Simulation summary

CoFe8Pt3 (P2/m); GGA-PBEsol; density 12.27 g/cm³; mean distance to the nearest neighbour 2.547 Å; lattice constant a 5.155 Å; lattice constant b 3.683 Å; lattice constant c 8.162 Å; β of the conventional cell 107.7 °
trigonal intermetallic Pt2In3 (P-3m1), uniaxially strained by -2% along [11-20]; r²SCAN; density of states within about 0.2 eV of the Fermi level 0.222 states/eV per atom; uniaxial stress, positive in tension -1.907 GPa
trigonal Li2WF6 (lithium tungsten fluoride) (P312); GGA-PBEsol; volume 11.1 Å³ per atom
Ge6S2SeTe3 (C2/m); GW (G0W0@HSE06); calculated smallest direct gap 0.302 eV
cubic Zr4Ir7Ge6 (zirconium iridium germanide) (Im-3m); GGA-PBEsol; formation energy -0.82 eV per atom
monoclinic Ti10B5CSi4 (Pm); HSE; density of states within about 0.4 eV of the Fermi level 0.332 states/eV per atom
HfCdMg2 (P4/mmm); BEEF-vdW; formation energy 0.07 eV per atom
RuGa2 (P4/mmm); HSE; transverse speed of sound in a polycrystal 3.085 km/s; elastic Debye temperature 400.6 K; vs expt.: RuGa2 (orthorhombic TiSi2 type, Fddd): Debye temperature = 450 K (ceramic, from elastic constants, ultrasonic pulse echo)
TaPd9Ga2 (I4/mmm), I4/mmm order with 67% unlike pairs; HSE; calculated band gap 0.00 eV
orthorhombic intermetallic Cr3FeCo4 (Pmm2); RPA@r²SCAN; energy relative to the Fmm2 order 1.447 meV/atom
rhombohedral intermetallic Pt2Cu2Ga (R-3m); mBEEF (remark: doubtful: it includes the strain energy of another functional's geometry); formation energy -0.11 eV per atom
tetragonal Cu2InGaS4 (copper indium gallium sulfide) (I-42m); HSEsol; electron effective mass 0.16 electron masses
Y5Nb2O12 (C2/m), -1% biaxial strain in the (001) plane; r²SCAN; lattice constant a 12.22 Å; lattice constant b 5.804 Å; lattice constant c 7.430 Å; density 5.424 g/cm³; mean distance to the nearest neighbour 2.121 Å; shortest distance from Y to its first shell of neighbours 2.268 Å
Pt3Cu4 (R3m); PET-OMAD-S (machine-learned potential); shear modulus (Hill average) 74.22 GPa; Young's modulus (Hill average) 198.0 GPa; elastic constant C11 351.9 GPa; elastic constant C12 147.6 GPa; elastic constant C13 124.2 GPa; elastic constant C33 300.7 GPa
tetragonal TiNbO4 (titanium niobium oxide) (I-4m2), constrained to the HfNbO4 lattice; PBEsol+DMFT; largest lasting moment of a d shell in the paramagnet 0.875 μB; largest instantaneous moment of a d shell 1.354 μB
tetragonal intermetallic MnAg3 (I4/mmm); MACE-MPA-0 (machine-learned potential) (remark: not the ground state; without LO-TO splitting); highest zone-center phonon 168 cm⁻¹
tetragonal Co5Al4Ge (cobalt aluminum germanide) (P4/mmm), spins antiparallel between neighbouring (100) planes; r²SCAN (remark: doubtful: it includes the strain energy of another functional's geometry); energy relative to the ferromagnetic start 8.09 meV per Co atom
MgZnSc4Se8 (F-43m); r²SCAN; volume 24.4 Å³ per atom
C14H10B2Cl4O4 (P-1); rVV10; shear modulus (Hill average) 4.31 GPa; Young's modulus (Hill average) 11.65 GPa; Poisson's ratio (Hill average) 0.352
orthorhombic intermetallic Pt2Ni3AgAl6 (Amm2); PET-OMat-S (machine-learned potential); bulk modulus 151 GPa
monoclinic C18H8N4O2 (C2/m); r²SCAN+D3(BJ); volume 9.6 Å³ per atom; vs expt.: volume = 10.04 Å³/atom (296 K, diffraction)
tetragonal Eu4GeSTe4 (I4mm); SevenNet-0 (machine-learned potential); formation energy -1.41 eV per atom
orthorhombic intermetallic YTiPd6 (Pmm2), constrained to the YTiAu6 lattice; HSE; calculated band gap 0.00 eV
tetragonal HfMnSb (hafnium manganese antimonide) (P4/nmm), constrained to the TiMnSb lattice; r²SCAN; mean distance to the nearest neighbour 2.591 Å; mean distance from the Hf site to its 4 nearest neighbours 2.631 Å